Calculated properties

r²SCAN+rVV10 gives Ba2In2Se5 [Pbca] a volume of 30.7 Å³/atom. When it is measured, the volume is 30.57 Å³/atom (diffraction).

PBEsol predicts that RbKHf6Ti9C12O6 [P312] has a volume of 12.0 Å³/atom.

r2SCAN gives GdHf3Ti7AsO24 [P1] a volume of 11.6 Å³/atom.

r2SCAN predicts that Al3BC3 [Imm2] has a volume of 10.2 Å³/atom.

r²SCANh predicts that MgInAsTe [Pmn21] has a volume of 30.7 Å³/atom.

r2SCAN gives U5Si4 [P6/mmm] a volume of 21.6 Å³/atom.

r²SCAN+rVV10 gives CsHf3ZrN5 [Pm] a volume of 18.2 Å³/atom.

r²SCAN+rVV10 predicts that weberite-type cadmium pyroantimonate has a volume of 12.3 Å³/atom.

LDA predicts that MAB phase Mo2AlB2 has a volume of 10.7 Å³/atom.

optB86b-vdW gives Ga6SbIO14F2 [Imm2] a volume of 10.7 Å³/atom.

r2SCAN gives HfTi3N4 [I4/mmm] a volume of 10.1 Å³/atom.

r2SCAN predicts that V17S32 [R3m] has a volume of 18.0 Å³/atom.